DFT results

DFT-LDA gives P₂S₃ (P2₁/c) (on the lattice of As2S3) a computed band-gap energy of 1.91 eV. GW (G0W0@r2SCAN) gives AlAs₃BGa (Cm) a computed band-gap energy of 1.42 eV. HSE predicts that CaO₆Pb₂Ru (R-3) (R-3 order with 57% unlike pairs) (remark: doubtful: the run may have ended in a false, metastable or unconverged electronic or spin state) has a computed band-gap energy of 0.00 eV. SCAN0 predicts that ordered Al₀.₈₇₅Ga₀.₁₂₅P₀.₂₅As₀.₇₅ (Pmm2) has a computed band-gap energy of 2.79 eV. DD-RSH-CAM gives ordered InSe₀.₅S₀.₅ (P2/m) a computed band-gap energy of 1.15 eV. HSE12 predicts that Mg2Sc3MnS8 (R-3m) (at 3 GPa) has a computed band-gap energy of 0.00 eV. HSE12s predicts that Cd2NF (Fd-3m) has a computed band-gap energy of 0.00 eV. Experiment gives Cd2NF (alloy, Fm-3m) an optical gap of 2.48 eV (298 K, UV-vis diffuse reflectance). HSE predicts that CaCuInS₃ (Cmcm) has a computed band-gap energy of 1.70 eV. HSE predicts that Hg3MgTe4 (R3m) has a computed band-gap energy of 0.40 eV. vdW-DF2 gives NiPd₄Ru (Amm2) a computed band-gap energy of 0.00 eV. GGA-PBEsol gives Nb2AlSn3 (Fdd2) a computed band-gap energy of 0.00 eV. HSE gives Au₈Zn₃ (C2/m) a computed band-gap energy of 0.00 eV.